Calculated properties

LiB3 (space group P4/mbm) | r2SCAN | density ρ 1.78 g/cm^3 | E_compound − E_competing phases -80 meV atom⁻¹ | crystal binding energy relative to isolated atoms 5.31 eV per atom
K₂Hg₃Sb (space group P6̄m2, #187) | r2SCAN | average volume per atom 32.8 A^3/atom
Ca₂Pd₂Cu (space group Immm, #71) | r2SCAN | density ρ 5.77 g/cm^3 | E_compound − E_competing phases -11 meV atom⁻¹ | crystal binding energy relative to isolated atoms 3.83 eV per atom | DOS at EF 0.31 per eV per atom
LaTbC4 (space group C2/m) | r2SCAN | average volume per atom 15.5 A^3/atom
C-type Lu₂Si₂O₇ | HSE06 | calculated Eg 6.51 eV [experiment: optical gap = 7.15 eV (10 K, exciton peak in synchrotron VUV luminescence excitation)]
NaCu₂S₂ (space group P3̄m1, #164) | r2SCAN | smallest principal plasma frequency 1.45 eV | max. eigenvalue of the ωp tensor 3.27 eV | rms electron velocity at the Fermi level 2.84 10⁵ m/s | product of bulk resistivity and electron mean free path 18.5 10⁻¹⁶ Ω m² | resistivity–mean free path product along the most favorable axis 13.7 10⁻¹⁶ Ω m² | resistivity scaling figure of merit ρ0 × λ (worst axis) 65.4 10⁻¹⁶ Ω m²
Bi₂SeS₂ (space group R3̄m, #166), temperature: 300, bands: hse06, carriers: electrons, doping: 19 | strained cells' levels (r²SCAN, without spin-orbit coupling) | deformation potential Ξ of the conduction band 3.9 eV
LaPuZn₂ (space group P4/mmm, #123) | r2SCAN | average volume per atom 24.5 A^3/atom
K2LiCaAu (space group P4/nmm) | r2SCAN | density ρ 2.60 g/cm^3 | E_compound − E_competing phases 32 meV atom⁻¹ | crystal binding energy relative to isolated atoms 2.10 eV per atom | DOS at EF 0.56 per eV per atom
TlAlTe₂ (space group I4̄2d, #122) | r²SCAN+rVV10 | magnetic moment per atom 0.00 μB per atom
KLiMg₃O₄ (space group Cm, #8) | r2SCAN | density ρ 2.75 g/cm^3 | E_compound − E_competing phases 48 meV atom⁻¹ | crystal binding energy relative to isolated atoms 4.57 eV per atom
Li₆BeO₄ (space group P4̄3m, #215) | r2SCAN | density ρ 2.08 g/cm^3 | crystal binding energy relative to isolated atoms 4.37 eV per atom
ScNiSn (space group Pnma, #62) | r2SCAN | density ρ 6.84 g/cm^3 | E_compound − E_competing phases -21 meV atom⁻¹ | crystal binding energy relative to isolated atoms 4.63 eV per atom | DOS at EF 0.44 per eV per atom
NiPS (space group P2₁3, #198) | r2SCAN (remark: the magnetic order is undecided) | magnetic moment per atom 0.18 μB per atom
KPdH₂ (space group Cmcm, #63) | r2SCAN | density ρ 3.41 g/cm^3 | E_compound − E_competing phases 289 meV atom⁻¹ | crystal binding energy relative to isolated atoms 2.43 eV per atom | DOS at EF 0.20 per eV per atom
ilmenite-type ZnSiO3 (space group R-3) | HSE06 | calculated smallest direct band-gap energy Eg,dir 6.18 eV
PaAs (space group Fm-3m), wavelength: 633, thickness: 10 | r²SCAN, for the best-conducting or the mean polarisation | lowest plasmon energy (best-conducting or mean polarization) 13.05 eV
CaO (space group P6₃/mmc, #194), temperature: 300, bands: hse06, carriers: holes, doping: 19 | strained cells' stresses (r²SCAN) | longitudinal modulus used as AMSET input 216 GPa
Ag₂GeF₆ (space group P3̄1m, #162) | r²SCAN+D4 | average volume per atom 13.8 A^3/atom
Na₃Cu₃P₂ (space group R3̄m, #166) | HSE06 | calculated smallest direct band-gap energy Eg,dir 1.33 eV
CdTi(BO₃)₂ (space group P3̄1c, #163), gap: G0W0 | the Bethe-Salpeter equation (on r²SCAN's bands) | Bethe-Salpeter binding energy Eb of the first singlet exciton 0.830 eV | energy offset ΔE of the lowest optically bright exciton from the lowest singlet state 0.000 meV | energy difference ΔE between the first non-dark singlet state and the lowest singlet state 0.000 meV | total oscillator strength of the first bright excitonic transition 0.43 per nm³ | oscillator strength of the first bright exciton along its strongest polarization direction 0.7 per nm³ | energy of the lowest singlet exciton relative to the lowest triplet 197.3 meV
LaBiWO₆ (space group Pc, #7) | HSE06 | calculated smallest direct band-gap energy Eg,dir 3.50 eV
Cu₄PS (space group R3̄m, #166) | r2SCAN | ΔHf -0.13 eV per atom
MgHg2ZnS4 (space group P-4m2) | r2SCAN | calculated Eg 1.21 eV